## SnHgN2 (P-6m2, hexagonal)
LAK results
remark: doubtful: it includes the strain energy of another functional's geometry
ΔHf: 1.26 eV/atom

## Ag2O3 (Fdd2, orthorhombic)
DFT (PBE) results
lattice parameter along the a axis: 10.58 Å
b: 12.95 Å
lattice parameter c: 3.851 Å
density ρ: 6.636 g/cc
mean distance to the closest neighbouring atom: 2.002 Å
shortest Ag nearest-neighbour distance: 1.980 Å
experiment: a = 10.49, b = 12.869, c = 3.664 Å (diffraction, on the paper's own axes), density 7.084 g/cm³

## L12 ZnPt3 (Pm-3m, cubic)
MS2 results
density of states within about 0.2 eV of the Fermi energy: 0.820 states/eV per atom

## β-Sn
DFT (r2SCAN) results
remark: doubtful
ΔE (vs. Pm-3m phase): -36.81 meV atom⁻¹

## Al2BiTiO6 (R32, rhombohedral)
DFT (PBE) results
volume: 10.4 A^3/atom

## MgZn3O4 (I-42m), -1.5% biaxial strain in the (100) plane
DFT (r2SCAN) results
elastic strain energy: 1.779 meV atom⁻¹
mean in-plane stress (negative in compression): -1.654 GPa

## InBSb2 (Cm, monoclinic)
DFT (r2SCAN) results
density of states within about 0.2 eV of the Fermi energy: 0.418 states/eV per atom

## 1T-TiTe2
DFT-LDA results
density of states within about 0.2 eV of the Fermi energy: 0.479 states/eV per atom
mean magnitude of the group velocity on the Fermi surface: 4.571 10⁵ m/s

## Na6SiTe (P-6m2, hexagonal)
optB88-vdW results
remark: doubtful: the cell isn't fully relaxed
ΔHf: -0.31 eV/atom

## Bi2Se3 (Pnma, orthorhombic)
GFN1-xTB (tight binding) results
volume: 25.1 A^3/atom
experiment: volume 28.11 Å³/atom (diffraction)

## tetragonal BaTiO3 (P4mm), +3% biaxial strain in the (100) plane, other dimensions held
LAK results
CBM effective mass: 0.79 m_0
experiment: unstrained BaTiO3 (P4mm): electron mass 6.5 m_e

## tetragonal WSi2 (I4/mmm)
AM05 results
lowest optical-branch frequency at the BZ center (negative for an imaginary mode): 268.5 cm-1